Q: What does PET-OMat-S (machine-learned potential) give for Ge2 Ni4 Si2 Zr3 [No. 71]?
A: The volume per atom is 14.8 Å3/atom.

Task: estimate the BEEF-vdW result for Ba1 Pb3 Pt1 [No. 107].
Answer: volume per atom 32.0 Å3/atom

Task: estimate the DFT-HSE06 result for As4 Ga3 In4 P3 [No. 160] (P = 4.5 GPa).
Answer: volume per atom 23.5 Å3/atom

Task: estimate the DFT-PBEsol result for Ni13 Pd3 [No. 187].
Answer: volume per atom 11.3 Å3/atom

Q: What does r²SCAN+D4 give for C4H6N4O4 [No. 148] (P = 2 GPa)?
A: The volume per atom is 8.3 Å3/atom.
When C4H6N4O4 (R-3) at ambient pressure is measured, the volume is 9.41 Å³/atom (293 K, diffraction).

Task: estimate the DFT-r2SCAN result for Ti2Mn2Co2GaAl [P-4m2] (remark: doubtful).
Answer: volume per atom 13.5 Å3/atom

Q: What does DFT-r2SCAN give for Cs1 F6 Mn1 V1 [No. 149]?
A: The volume per atom is 18.7 Å3/atom.

Task: estimate the PET-OMAD-S (machine-learned potential) result for SnGeSe2 [P4/mmm].
Answer: volume per atom 23.9 Å3/atom